Simulation summary

tetragonal tungstic oxide (space group P4/ncc), niobium dopant on a tungsten site, on 1 of 8 sublattice sites by PBE0 (remark: doubtful) -> calculated maximum gap around the Fermi energy 1.322 eV, net spin magnetic moment per cell 0.000 Bohr magnetons, maximum atom-resolved spin moment 0.000 Bohr magnetons [measured: undoped WO3 (monoclinic, P21/c): band gap = 2.8 eV]
GaAlInP3 (space group P3m1) by DFT (PBE) -> calculated band gap 1.12 eV
Ge3Si2Sn (space group P1), boron dopant on a silicon site (site 4 of 4), on 1 of 12 sublattice sites by rev-vdW-DF2 -> calculated energy gap between occupied and unoccupied states 0.000 eV
Al2B3N2P3 (space group Cm) by DFT (LDA) -> calculated band gap 0.00 eV
AuTlI4 (space group P21/c), sheet, 2 layers by HSEsol -> calculated E_g^dir 0.948 eV
Ge3Si (space group P3m1), neutral germanium-site vacancy (site 9 of 9), 36-atom simulation cell, Si-rich chemical potentials by DFT (PBE) (remark: doubtful) -> defect formation enthalpy ΔH_f 2.28 eV
orthorhombic perovskite barium titanium oxide, neutral barium-site vacancy, (001) biaxial strain ε = +2.4%, 30-atom cell, relative to the pure elements by DFT (LDA) (remark: doubtful) -> defect formation enthalpy ΔH_f 9.86 eV
HfZr3C3N (space group R3m), neutral C vacancy (site 2 of 3), 32-atom cell, from the pure elements by PET-OMat-S (machine-learned potential) -> defect formation enthalpy ΔH_f 1.66 eV
NiPdSi (space group P3m1) by DFT (PBEsol) -> cell length a 3.951 Å, c 5.590 Å, ρ 8.490 g/cc, ⟨d_NN⟩ 2.352 Å, shortest interatomic contact 2.230 Å
BiGeSbTe4 (space group R3m), neutral tellurium antisite on the antimony site, cell size N_atoms = 28 by rev-vdW-DF2 -> avg. 1NN radial relaxation around the defect (+ outward, − inward) 0.040 Å, maximum host-atom displacement Δr_max 0.101 Å
Co2Ni2Pt (space group R3m) by DFT (r2SCAN) -> electronic DOS in a window of about ±0.2 eV centered on the Fermi energy 0.881 states/eV per atom, electron spin polarization in an energy window around E_F -68.61 %, maximum atom-resolved spin moment 2.004 Bohr magnetons
CoPt2NiSi2 (space group R3m), (11-20) surface, 7.7 Å film by DFT (PBEsol) -> vacuum work function 5.05 eV
CoCu3 (space group Pm-3m) by AM05 (remark: doubtful) -> electronic DOS in a window of about ±0.4 eV centered on the Fermi energy 1.109 states/eV per atom, electron spin polarization in an energy window around E_F -71.95 %
Al5Ga2InSe5Te3 (space group Pm) by PBE+D3(BJ) (remark: doubtful) -> average electron effective mass 0.43 m_0
rock-salt tin monotelluride (space group Fm-3m), (001) face, film 12.6 angstroms in thickness by DFT (PBEsol) -> surface energy per unit area 0.25 J m-2
Al3Ni (space group Pm-3m), (111) surface, 6.7 Å film by r2SCAN+rVV10 -> vacuum work function 4.30 eV
Si4VW (space group C2/m), (100) face, film 15.7 angstroms in thickness by DFT (PBE) -> ⟨d_NN⟩ 2.547 Å, slab thickness d between the centres of the outermost atoms 14.14 Å, shortest interatomic contact 2.497 Å
Si4TaTi (space group C2), molybdenum dopant on a titanium site, on 1 of 5 sublattice sites by r2SCAN+SOC -> electronic DOS in a window of about ±0.4 eV centered on the Fermi energy 0.382 states/eV per atom
BiSSbTe2 (space group C2/m), 2D sheet, 2-layer slab by PBE0@PBE -> calculated band gap 1.24 eV
AlBiGaO6Y (space group R3) by WC (remark: doubtful: it includes the strain energy of another functional's geometry) -> excess enthalpy over a mechanical mixture of R3 Bi2AlGaO6 and R3 Y2AlGaO6 10.52 meV/atom
GeMoSi3W (space group Amm2), (010) face, film 9.2 angstroms in thickness by DFT (PBEsol) -> vacuum work function 4.42 eV
IrO2, (001) film, about 10 Å thick, with Sn for the outermost Ir by DFT (PBEsol) (remark: doubtful) -> thickness between the outermost atoms 8.105 Å
MgS2SeZn2 (space group P3m1), phosphorus dopant on a selenium site, at a (0001) biaxial strain of +1.5% (ordered structure's axes), site fraction 1/4 by hybrid DFT (HSE06) (remark: doubtful) -> net spin magnetic moment per cell 0.000 Bohr magnetons, maximum atom-resolved spin moment 0.000 Bohr magnetons
HfSe2Te2Ti (space group P3m1) by PBE+D3(BJ) -> electronic DOS in a window of about ±0.4 eV centered on the Fermi energy 0.359 states/eV per atom
wurtzite zinc(II) selenide, (10-10) face, film 6.9 angstroms in thickness by WC -> EA 3.83 eV [measured: ZnSe (F-43m): electron affinity = 4.09 eV (approximate value)]
Co2GeSi (space group P21), (001) surface, 9.0 Å film by DFT (PBEsol) -> vacuum work function 4.59 eV
HfGeO4 (hafnium germanate) (space group Pc) by DFT (PBE) -> mean atomic volume 10.7 Å3/atom [measured: HfGeO4 (I41/a): volume = 10.34 Å³/atom (diffraction)]
HfK2S6Sb2 (space group P-3), (10-10) face, film 11.7 angstroms in thickness by DFT (PBE) -> EA 2.40 eV
Mo2ReS4TaTe4 (space group Pm) by DFT (PBEsol) (remark: doubtful: it includes the strain energy of another functional's geometry) -> excess enthalpy over a mechanical mixture of Pm Mo3ReS4Te4 and Pm Ta3ReS4Te4 -17.04 meV/atom
Mg3Zn2O5 (space group R-3m), Ga substituting for Zn, 1 in 8 by DFT (PBEsol) -> substitutional energy 0.90 eV
dhcp aluminium by PET-OMAD-S (machine-learned potential) -> mean atomic volume 16.2 Å3/atom [measured: Al (Fm-3m): volume = 16.41 Å³/atom (diffraction)]
CdHgTe3Zn (space group P3m1) by DFT (PBEsol) (remark: without LO-TO splitting) -> highest Γ-point phonon frequency 181 cm^-1